Calculations on hexagonal LiI with HSE06 hybrid DFT yield a calculated Eg^dir of 5.404 eV. Experimentally, LiI (P63mc) has an optical gap of 6.12 eV (film, exciton spectrum).

Calculations on ScAl3N4 (Pm, No. 6) with r2SCAN meta-GGA yield a shortest N nearest-neighbour distance of 1.845 Å and a largest N–ligand distance in the first coordination shell of 2.145 Å.

Calculations on CdNSe3 (R-3, No. 148) with r2SCAN+D3(BJ) yield a ρ of 5.747 g/cc, a mean distance to the closest neighbouring atom of 2.035 Å, a lattice parameter a of 6.087 Å, a cell parameter along the c axis of 19.63 Å and a mean bond length between the N site and its 4 nearest neighbours of 2.164 Å.

With DFT (PBEsol), we obtain for Ag2CdSiSSe3 (Cm, No. 8) (under biaxial strain of +1% in the (001) plane) an average volume per atom of 24.1 Å3/atom.